Computed values

Q: What does DFT-LDA give for rhombohedral yttrium indium selenide YInSe3 (R3m, no. 160) (remark: doubtful: it includes the strain energy of another functional's geometry)?
A: The formation energy is -1.17 eV/atom.

Q: What does DFT-LDA give for monoclinic BiTeI (C2/m, no. 12) (remark: doubtful: it includes the strain energy of another functional's geometry)?
A: The formation energy is -0.45 eV/atom.
In experiments on BiTeI (P3m1), the formation enthalpy is -82.58 kJ/mol, or -0.2853 eV/atom (298 K, EMF data of Aliev and Babanly 2008).

Q: What does HSE06 hybrid DFT give for trigonal radium cadmium antimonide RaCd2Sb2 (P-3m1, no. 164)?
A: The formation energy is -0.62 eV/atom.

Task: estimate the r2SCAN meta-GGA result for tetragonal intermetallic Rh3CuAl4 (P4/mmm, no. 123).
Answer: formation energy -0.94 eV/atom

Task: estimate the SCAN+rVV10 result for cubic barium strontium iron oxide BaSrFe2O6 (Fm-3m, no. 225).
Answer: formation energy -2.35 eV/atom

Task: estimate the r2SCAN meta-GGA result for rhombohedral Mg3Hg4S5Se2 (R3m, no. 160).
Answer: formation energy -0.79 eV/atom

Q: What does DFT (PBEsol) give for orthorhombic strontium calcium sulfide SrCa3S4 (Cmmm, no. 65)?
A: The formation energy is -2.21 eV/atom.

Task: estimate the DFT (PBEsol) result for tetragonal CdAgPO4 (I-4, no. 82).
Answer: formation energy -1.53 eV/atom

Q: What does PET-MAD-S 1.6 (machine-learned potential) give for monoclinic YCuTeS (Cm, no. 8)?
A: The formation energy is -1.32 eV/atom.

Q: What does DFT (PBEsol) give for orthorhombic intermetallic FeRhCo4 (Amm2, no. 38)?
A: The formation energy is 0.05 eV/atom.

Q: What does optPBE-vdW give for AlB2-type MnB2?
A: The formation energy is -0.29 eV/atom.
In the lab, it shows a formation enthalpy of -94.1 kJ/mol (hexagonal, 298.15 K).

Task: estimate the PET-OMat-S (machine-learned potential) result for Li2ScGaTe4 (I-4).
Answer: formation energy -0.82 eV/atom

Q: What does r2SCAN meta-GGA give for trigonal strontium aluminum carbide SrAl2C2 (P-3m1, no. 164)?
A: The formation energy is -0.28 eV/atom.

Task: estimate the r2SCAN meta-GGA result for cubic intermetallic CsRb2Bi (Fm-3m, no. 225).
Answer: formation energy -0.50 eV/atom

Q: What does mBEEF give for TiNb2Sb (Ama2) (remark: doubtful: it includes the strain energy of another functional's geometry)?
A: The formation energy is -0.40 eV/atom.

Q: What does PET-OMAD-S (machine-learned potential) give for Mg3Hf3Ir3In2Ga (Imm2)?
A: The formation energy is -0.43 eV/atom.

Q: What does DFT (PBEsol) give for tetragonal TiSiO4 (I-4m2, no. 119)?
A: The formation energy is -2.89 eV/atom.

Q: What does HSE06 hybrid DFT give for monoclinic intermetallic RuIrCuAl3 (P2/m, no. 10) (remark: doubtful: it includes the strain energy of another functional's geometry)?
A: The formation energy is -0.54 eV/atom.

Task: estimate the PET-OMat-S (machine-learned potential) result for tetragonal TaZr3CN3 (P4mm, no. 99).
Answer: formation energy -1.41 eV/atom

Q: What does r2SCAN-L give for orthorhombic intermetallic PdSnBi2 (Cmmm, no. 65)?
A: The formation energy is 0.01 eV/atom.

Q: What does HSE06+D3(BJ) give for rhombohedral SrZnAsI (R-3m, no. 166)?
A: The formation energy is -1.30 eV/atom.

Q: What does DFT (PBEsol) give for Cu4SiGeTe6 (Cm)?
A: The formation energy is -0.05 eV/atom.

Q: What does HSE06 hybrid DFT give for rhombohedral lead germanide Pb3Ge5 (R3m, no. 160) (remark: doubtful: it includes the strain energy of another functional's geometry)?
A: The formation energy is 0.22 eV/atom.

Task: estimate the r2SCAN meta-GGA result for PdGeS2Se (C2/m) (remark: doubtful: it includes the strain energy of another functional's geometry).
Answer: formation energy -0.42 eV/atom